Simulation summary

rev-vdW-DF2 run on Bi3ScSb2Te9 (P3m1, no. 156), +1% [11-20] uniaxial strain finished: calculated direct gap Eg,dir = 0.281 eV
r2SCAN+D3(BJ) run on Sc6SnTe10 (R-3m, no. 166), (0001) in-plane biaxial strain of +3% finished: calculated direct gap Eg,dir = 0.803 eV
DD-RSH-CAM run on Zn3CdS4 (I-42m, no. 121) finished: calculated direct gap Eg,dir = 3.511 eV; vs observed: Cd0.25Zn0.75S (alloy, P63mc): band gap = 3.2 eV (film, optical absorption)
rSCAN run on SrBa3Ge2O6 (P-3m1, no. 164), (10-10) in-plane biaxial strain of -1% finished: calculated direct gap Eg,dir = 2.590 eV
DD-PBE0 run on CdYCsCl6 (P312, no. 149) finished: calculated direct gap Eg,dir = 7.451 eV
LC-ωPBE run on Be3Ba3As2PH3 (R3, no. 146), (10-10) in-plane biaxial strain of +2.4% finished: calculated direct gap Eg,dir = 6.988 eV
HSEsol run on Sc3LaS6 (Imm2, no. 44) finished: calculated direct gap Eg,dir = 1.869 eV
LC-ωPBE run on Sc2O3 (P63/mmc) finished: calculated direct gap Eg,dir = 10.43 eV, Hill-averaged shear modulus GH = 76.81 GPa, Young's modulus (Voigt–Reuss–Hill average) = 202.1 GPa, C11 = 303.7 GPa, C12 = 186.2 GPa, C13 = 105.5 GPa; vs observed: Sc2O3 (Ia-3): band gap = 6.0 eV (approximate), shear modulus = 90.5 GPa (on a polycrystal), Young's modulus = 229 GPa (powder, sonic resonance)
B3LYP run on AlCdPS (R3m, no. 160) finished: calculated direct gap Eg,dir = 3.007 eV
SCAN run on CHF3 (P6_3, no. 173), at 3 gigapascals finished: calculated direct gap Eg,dir = 10.64 eV
HSE run on TaCsF6 (R-3m, no. 166) finished: calculated direct gap Eg,dir = 8.610 eV, median photon energy hν for optical transitions = 14.89 eV
PBEsol+D3 run on In2S3 (Cc, no. 9) finished: calculated direct gap Eg,dir = 1.720 eV; vs observed: In2S3 (β, tetragonal, spinel type, I41/amd): smallest direct gap = 2.03 eV
HSE run on ZrIn2Br2I4 (C2/m, no. 12) finished: calculated direct gap Eg,dir = 2.546 eV
evGW0@r2SCAN run on C7H4BrNO (P2_1, no. 4), at 1 gigapascals finished: calculated direct gap Eg,dir = 5.294 eV
HSE run on OsBaGeO6 (P312, no. 149) finished: calculated direct gap Eg,dir = 1.574 eV
DD-r2SCANH run on CoNaCs2C6N6 (Fm-3m, no. 225), +3.6% biaxial strain in (001), no Poisson relaxation finished: calculated direct gap Eg,dir = 9.960 eV